C16H8F2N2O2 (space group P2_1/c) by r2SCAN+D3(BJ) => theoretical band gap 1.12 eV [experiment: C16H8F2N2O2 (P21/c): optical gap 1.66 eV (film, 20 nm, UV-vis absorption)]
Ga2AgPSe2 (space group I-4m2), +1% biaxial strain in the (001) plane, other dimensions held by HSEsol => theoretical band gap 1.10 eV